Simulation summary

1. Ca2PtO4 (Cmmm): PBE0-1/3 calculated Eg^dir 5.078 eV
2. SnTiBr6 (Fm-3m): rSCAN calculated Eg^dir 1.488 eV
3. Ga2GeO5 (Cmcm): HSE calculated Eg^dir 4.702 eV, optical transition energy (median) 12.15 eV
4. NbOBrI2 (C2/m), (010) in-plane biaxial strain of +1%, no out-of-plane cell relaxation: HSE06+D3(BJ) calculated Eg^dir 1.444 eV
5. HfV2WO10 (P4), under 2.5 GPa: HSE calculated Eg^dir 2.548 eV, optical transition energy (median) 7.593 eV
6. Ca2Al2O5 (dicalcium aluminate) (Immm), keeping the Sr2Al2O5 lattice: r2SCAN+rVV10 calculated Eg^dir 2.618 eV
7. MgPb3Se2Te2 (Cmm2): GW (G₀W₀@HSE06) calculated Eg^dir 1.257 eV
8. ScHBrI (P3m1): rev-vdW-DF2 calculated Eg^dir 2.214 eV
9. urea (CH4N2O), under 4 GPa: GW (G₀W₀@HSE06) calculated Eg^dir 8.476 eV [expt.: CH4N2O (P-421m) at ambient pressure: optical gap = 6.18 eV (optical data)]
10. gamma-TeO2 (P212121): r²SCAN calculated Eg^dir 3.672 eV [expt.: TeO2 (alpha-TeO2 (paratellurite), P41212): smallest direct gap = 3.79 eV (powder, diffuse reflectance spectroscopy)]
11. Cd5HgS3Te3 (Cm): r²SCAN calculated Eg^dir 0.659 eV
12. Ca2MoO5 (C2), (001) in-plane biaxial strain of -2.25%, no out-of-plane cell relaxation: HSE calculated Eg^dir 4.639 eV, ΔE vs. the undeformed cell 8.868 meV/atom, mean biaxial stress (tension positive) -3.962 GPa